First-principles data

YZnSbO (space group #166); HSE; calculated E_gap 0.00 eV
CsLi2BiBr6 (space group #148), +1% biaxial strain in the (10-10) plane, other dimensions held; MS1; calculated E_gap 3.67 eV
Sr2CaPbTe4 (space group #10), +1.5% uniaxial strain along [001]; GW (G0W0@r²SCAN); calculated E_gap 2.95 eV
double perovskite Ba2ScTaO6; DD-RSH-CAM; calculated E_gap 5.94 eV; vs expt.: band gap = 4.66 eV (powder, diffuse reflectance)
MgCdSSe (space group #26); DD-RSH-CAM; calculated E_gap 3.51 eV
NiAs-type NbS, -3% biaxial strain in the (10-10) plane; GGA-PBEsol; calculated E_gap 0.00 eV
Ca5Mg (space group #189); HISS+SOC; calculated E_gap 0.00 eV
K2SICl3Br2 (space group Fmm2); PBEsol+D3(BJ); calculated E_gap 1.17 eV
Lu2C3N6 (space group #167), on the lattice of Sc2C3N6; HSE; calculated E_gap 5.24 eV
Cd2Zn2STe3 (space group Amm2); GGA-PBEsol; calculated E_gap 0.28 eV
Ta2Zr2VN5 (space group #187); HISS; calculated E_gap 0.00 eV
LiSnN (space group #186); GGA-PBEsol; calculated E_gap 0.90 eV
Ba3CaO4 (space group Cmmm); r²SCAN; calculated E_gap 2.20 eV
Tl3TeBr (space group #12); GW (G0W0@HSE06); calculated E_gap 1.18 eV
In2Ga2P3Sb (space group Amm2); r²SCAN; calculated E_gap 0.00 eV
Sn3TiS2Se3 (space group #156); PBEsol+DMFT; calculated E_gap 0.00 eV